Computed values

PBEsol predicts that Lu₅HfN₆ (space group C2/m, #12) (with the lattice vectors of Sc₅HfN₆) has a DOS within ~0.4 eV of EF of 0.103 states/eV per atom.
PET-OMat-S (machine-learned potential) gives Mg₈S₅Se₂Te (space group P3m1, #156) an elastic stiffness c44 of 14.46 GPa, a ν_VRH of 0.340, a longitudinal wave speed cL in a polycrystal of 5.178 km/s, a polycrystalline transverse sound velocity of 2.550 km/s and a θD from the mean sound velocity of 290.3 K.
rVV10 predicts that Zr5Bi4 (space group P63/mcm) has a computed band-gap energy of 0.00 eV.
LDA predicts that carbon dioxide (space group P4₂/mnm, #136) (under an applied pressure of 1 GPa) has a volume of 11.7 A^3/atom. In the lab, CO2 (Pa-3) at ambient pressure shows a volume of 14.82 Å³/atom (150 K, diffraction).
PBEsol gives NaGeP (space group R3m, #160) a volume of 21.4 A^3/atom.
HISS+SOC predicts that La2Au2AlInGa4 (space group Pmm2) has a computed band-gap energy of 0.00 eV.
r²SCAN+D3(BJ) gives AgF2 (space group Cmce) (remark: doubtful: a missing or small moment may come from starting with too little spin, or none) a DOS within ~0.2 eV of EF of 0.551 states/eV per atom.
r2SCAN predicts that BaLaPd₂As₂ (space group P3̄m1, #164) has a DOS within ~0.2 eV of EF of 0.258 states/eV per atom.
rSCAN gives BaAuPdGe₂ (space group I4̄m2, #119) a computed band-gap energy of 0.00 eV.
PBEsol predicts that MoCl3 (space group Pm-3m) (at 1.5 GPa) (remark: doubtful: two programs disagree under PBEsol) has a reflectivity R(λ = 589 nm) of 42.54 % and an extinction coefficient k at 589 nm of 0.610.
PET-MAD-S 1.6 (machine-learned potential) gives Zn₄SeTe₃ (space group Cmmm, #65) (remark: without LO-TO splitting) a highest phonon wavenumber at q = 0 (without LO–TO splitting) of 176 cm^-1.
PBEsol gives K2SnAs2 (space group Ibam) (-1.6% uniaxial strain along [010]) a volume of 33.1 A^3/atom.